Computed values

Compound & Space group & Case & Functional & Remark & Result & observed \\
\hline
Al1 Cl4 Cu1 & P2/m & +2.4% uniaxial strain along [100] & PET-OMat-S+D3(BJ) (machine-learned potential) & - & atomic volume 21.0 Å³/atom & unstrained Al1 Cl4 Cu1 (Pna21): volume = 25.06 Å³/atom (293 K, diffraction) \\
Ga1 O3 Sc1 & R-3 & on the lattice of InGaO3 & PBE & - & calculated band gap 3.86 eV & - \\
Al1 La1 Ni1 & P-62m & - & PBE & - & E_f -0.52 eV atom⁻¹ & - \\
inverse Heusler Mn2NiSi & - & - & PBEsol & not the ground state & electronic density of states near the Fermi level (within about 0.2 eV) 1.069 states/eV per atom; average Fermi velocity 1.498 10⁵ m/s; spin polarisation near the Fermi level 24.09 %; largest local magnetic moment (spin contribution) 2.499 μ_B & - \\
ordered Sc0.25Al0.75BN2 & Pm & - & HSEsol & - & calculated minimum direct band gap 3.625 eV & - \\
Hg3SeTe2 & P3m1 & on the lattice of Cd3SeTe2 & Stillinger-Weber (force field) & - & G_Hill 15.51 GPa; E_VRH 41.74 GPa; elastic tensor component C11 67.85 GPa; elastic tensor component C12 35.05 GPa; elastic tensor component C13 32.26 GPa; elastic tensor component C33 70.19 GPa & - \\
Ni2GeO4 & Fd-3m & +1.6% biaxial strain in the (001) plane, other dimensions held & PET-OMat-S (machine-learned potential) & - & ΔE vs. the undeformed cell 6.221 meV/atom; average in-plane normal stress (+ tensile, − compressive) 5.954 GPa & - \\
Mn1 Rb2 Te2 & Ibam & +4.5% shear strain between [001] and [100] & PBEsol & - & average nearest-neighbour interatomic distance 3.074 angstrom; minimum distance from Mn to its nearest neighbors 2.711 angstrom; distance from manganese to the furthest atom in its first coordination sphere 2.729 angstrom & - \\
cubic BaZrO3 & Pm-3m & +0.8% uniaxial strain along [111] & LDA & - & calculated minimum direct band gap 3.263 eV & unstrained BaZrO3 (cubic perovskite, Pm-3m): smallest direct gap = 4.89 eV (UV-visible transmittance) \\
YTaO4 & P21 & +1.6% biaxial strain in the (001) plane & PBEsol & - & effective mass of electrons 1.32 m0 & - \\
GeSi2N4 & Imma & - & GFN1-xTB (tight binding) & - & effective mass of electrons 0.35 m0 & - \\
HfSeS & P-3m1 & -1.5% biaxial strain in the (0001) plane & PBE+D3(BJ) & - & atomic volume 22.3 Å³/atom & - \\
Na5FeO4 & Pmmn & - & PBE+U & - & largest local magnetic moment (spin contribution) 4.180 μ_B & - \\
Bi1 K1 Mg1 & P4/nmm & - & RPBE & - & elastic tensor component C33 24.46 GPa; elastic tensor component C44 9.25 GPa; Poisson's ratio from the Hill-averaged bulk and shear moduli 0.226; polycrystalline longitudinal sound velocity 2.800 km/s; transverse elastic wave velocity in the polycrystal 1.666 km/s; Debye temperature ΘD from the average sound velocity 165.6 K & Debye temperature = 212 K (single crystal, calorimetric, T^3 term of heat capacity) \\
Gd6 O12 W1 & R-3 & - & PBE+U & - & atomic volume 14.5 Å³/atom & - \\
ordered Ge1.5Si1.5N4 & Pm & -1% biaxial strain in the (001) plane & PBE & doubtful & harmonic mean of the directional hole effective masses 1.340 m0 & - \\